EAM (force field) gives TaW2Mo2 [I4/mmm] a shear modulus (Hill average) of 121.2 GPa, a Young's modulus (Hill average) of 316.1 GPa, an elastic constant C11 of 423.5 GPa, an elastic constant C12 of 189.7 GPa, an elastic constant C13 of 190.9 GPa and an elastic constant C33 of 428.8 GPa.
evGW@r2SCAN predicts that PdSe2Br6 [P-1] (under an applied pressure of 2 GPa) has a calculated band gap of 2.29 eV.
r2SCAN meta-GGA predicts that CuAl3 [P-3m1] has a lattice constant a of 2.779 Å, a lattice constant c of 8.757 Å, a density of 4.097 g/cm³ and a mean distance to the nearest neighbour of 2.642 Å.
r2SCAN meta-GGA gives KTlO2 [R3m] a formation energy of -1.18 eV/atom.
r2SCAN meta-GGA predicts that Lu2IrNi3 [R-3m] (keeping the Sc2IrNi3 lattice) (remark: without LO-TO splitting) has a highest zone-center phonon frequency of 331 cm-1.
PBE0 gives AgCd2InS4 [I-42m] (under an applied pressure of 3 GPa) a lowest optical phonon at the zone centre (negative if imaginary) of 40.99 cm⁻¹.
DFT (PBEsol) gives Ba2Zn3 [Immm] (keeping the Ca2Zn3 lattice) a density of states within about 0.2 eV of the Fermi level of 0.553 states/eV per atom, a Drude plasma energy (mean over directions) of 4.188 eV and a resistivity times mean free path, ρλ (mean over directions) of 15.96 10⁻¹⁶ Ω m².
optB88-vdW predicts that WRu3Al2 [P4/mmm] (+2% isotropic strain within the (100) plane) has a lowest optical phonon at the zone centre (negative if imaginary) of 97.69 cm⁻¹.
GW (G₀W₀@PBEsol) gives Mg5SSeTe3 [R3m] (+1.6% [0001] uniaxial strain) a calculated band gap of 2.71 eV.
HSE06 hybrid DFT gives Cs4TlCl5 [I4] (+1.2% uniaxial strain along [100]) a calculated band gap of 5.24 eV.
SCAN+rVV10 predicts that Bi4Te4SeS [P2/m] has a volume of 32.1 Å³/atom.
r2SCAN meta-GGA gives HfW3C2As2 [P3m1] a formation energy of -0.18 eV/atom.
r2SCAN meta-GGA predicts that BaSrCaMoO6 [F-43m] has a formation energy of -2.90 eV/atom.
DFT (PBEsol) predicts that silica (SiO2) [Cc] has a shear modulus (Hill average) of 22.83 GPa, a Young's modulus (Hill average) of 47.94 GPa, a Poisson's ratio (Hill average) of 0.050, a longitudinal speed of sound in a polycrystal of 4.740 km/s and a transverse speed of sound in a polycrystal of 3.263 km/s. Measurements on SiO2 (amorphous) find a shear modulus of 30 GPa and a Young's modulus of 76 GPa (293 K). Measurements on SiO2 (amorphous, vitreous silica) find a transverse speed of sound of 3750 m/s (ultrasonics). Measurements on SiO2 (amorphous, vitreous) find a Poisson's ratio of 0.17 (298 K). Measurements on SiO2 (quartz, P3121) find a longitudinal speed of sound of 5970 m/s (mean over crystal orientations).
DFT (PBEsol) predicts that gallium antimonide (GaSb) [R-3m] (remark: without LO-TO splitting) has a highest zone-center phonon frequency of 241 cm-1. As measured, GaSb (zinc blende, F-43m) has a highest zone-centre phonon of 225.6 cm⁻¹ (Raman scattering).
HSE06 hybrid DFT gives Sc3Pd2Zn3 [P-62m] a volume of 18.4 Å³/atom.
GW (G₀W₀@PBEsol) predicts that alpha-bismuth oxide [P2_1/c] (+0.8% isotropic strain within the (001) plane) has a calculated band gap of 3.09 eV. Experiment gives unstrained Bi2O3 (α, monoclinic, P21/c) a band gap of 2.8 eV.
HSE06 hybrid DFT predicts that CsCl-type cobalt monosilicide ([001], [110] shear strain component = +4.5%) has a lowest optical phonon at the zone centre (negative if imaginary) of 227.2 cm⁻¹.
DFT (PBEsol) predicts that Ba2SrPbSe4 [P2/m] (+0.75% isotropic strain within the (001) plane) has a lowest optical phonon at the zone centre (negative if imaginary) of 39.79 cm⁻¹, a mean electronic relative permittivity of 6.882 and a long-wavelength refractive index (mean over directions) of 2.623.
HSE06 hybrid DFT predicts that ZrPb3O8 [C222] has a volume of 15.3 Å³/atom.
SevenNet-0 (machine-learned potential) gives Ag3VS2Se2 [Cmm2] a shear modulus (Hill average) of 5.86 GPa, a Young's modulus (Hill average) of 15.73 GPa, a Poisson's ratio (Hill average) of 0.343, a longitudinal speed of sound in a polycrystal of 2.374 km/s, a transverse speed of sound in a polycrystal of 1.162 km/s and an elastic Debye temperature of 127.1 K.
HSE06 hybrid DFT predicts that KAgCdS2 [P2/c] has a calculated smallest direct gap of 3.366 eV. Measurements on KAgCdS2 (alloy, P-3m1) find a band gap of 1.92 eV (diffuse reflectance).
HSE06 hybrid DFT gives YRuCoB2 [I-4m2] a volume of 13.1 Å³/atom.
r2SCAN meta-GGA gives Ca4PAsI2 [P2/m] a bulk modulus of 35 GPa.
r2SCAN meta-GGA predicts that Y4Al3GaO12 [P-1] (remark: without LO-TO splitting) has a highest zone-center phonon frequency of 724 cm-1.
DFT (PBEsol) gives Mg2CdZnSe4 [R3m] a calculated smallest direct gap of 1.226 eV.
r2SCAN meta-GGA predicts that BaZnOSe [P3m1] (keeping the BaZnOTe lattice) has a mean distance to the nearest neighbour of 2.270 Å and a mean distance from the Se site to its 3 nearest neighbours of 2.654 Å.
rVV10 gives MgB2F8 [C2/m] a formation energy of -3.13 eV/atom.
PET-OMAD-S (machine-learned potential) gives TiRhCu4 [F-43m] a shear modulus (Hill average) of 64.47 GPa, a Young's modulus (Hill average) of 172.8 GPa, an elastic constant C11 of 277.9 GPa, an elastic constant C12 of 131.2 GPa, an elastic constant C44 of 59.14 GPa and a Poisson's ratio (Hill average) of 0.340.
HSE06 hybrid DFT predicts that AgCu6In [P-6m2] has a formation energy of 0.00 eV/atom.
vdW-DF-C09 gives rock-salt InP [Fm-3m] (-1% biaxial strain in the (110) plane) a volume of 20.6 Å³/atom. In the lab, unstrained InP (F-43m) shows a volume of 25.03 Å³/atom (diffraction).
DFT (PBEsol) predicts that ZrHf3Al2C2 [P3m1] has a lowest optical phonon at the zone centre (negative if imaginary) of 55.83 cm⁻¹, a resistivity from phonons at 300 K (in the basal plane) of 11.79 μΩ cm, a resistivity from phonons at 300 K (along c) of 47.78 μΩ cm, an electron-phonon coupling constant λ of 0.217 and an electrons' mean free path at 300 K of 11.78 nm.